Crystal & Symmetry & Theory & Result & observed \\
\hline
Ta$_{2}$ScFeO$_{8}$ & P2/m, No. 10 & r²SCAN+U & largest atom-resolved magnetic moment 4.05 Bohr magnetons; magnetic polarization J 0.00 T; min(E$_{non}$-FM) − E$_{FM}$ -2 meV per magnetic atom & - \\
PbF$_{2}$ & Fddd, No. 70 & GGA-PBE & volume 16.6 A^3/atom & PbF2 (Fm-3m): volume = 17.46 Å³/atom (diffraction) \\
CaFe2S4 & Cccm & r²SCAN linear response, mean field & T_N^MFA (linear response) 1755 K & - \\
Sm$_{2}$BaO$_{4}$ & Cmcm, No. 63 & r²SCAN & volume 16.9 A^3/atom & - \\
CuCsF$_{4}$ & P4/mmm, No. 123 & GGA-PBE & volumetric mass density 4.50 g/cc; ΔE vs. competing phases 26 meV per atom; E$_{coh}$ 3.40 eV per atom & - \\
RaMnCO$_{3}$F$_{2}$ & P6$_{3}$/m, No. 176 & r²SCAN & largest atom-resolved magnetic moment 4.11 Bohr magnetons; magnetic polarization J 0.00 T; min(E$_{non}$-FM) − E$_{FM}$ -9 meV per magnetic atom & - \\
BiPtCe & P6$_{3}$mc, No. 186 & r²SCAN & volume 25.5 A^3/atom & - \\
RbCaO$_{3}$H$_{3}$ & P1, No. 1 & r²SCAN+rVV10 & volume 12.5 A^3/atom & - \\
V$_{2}$Fe$_{3}$NiO$_{8}$ & C2/m, No. 12 & r²SCAN & volume 10.4 A^3/atom & - \\
VTaCa$_{2}$O$_{6}$ & P2$_{1}$/c, No. 14 & GGA-PBE & magnetic moment per atom 0.00 μ_B/atom & - \\
ThCoGeH2 & P-6m2 & r²SCAN+rVV10 & magnetic moment per atom 0.00 μ_B/atom & - \\
ZrSc$_{2}$BaSe$_{6}$ & R-3, No. 148 & r²SCAN+rVV10 & magnetic moment per atom 0.00 μ_B/atom & - \\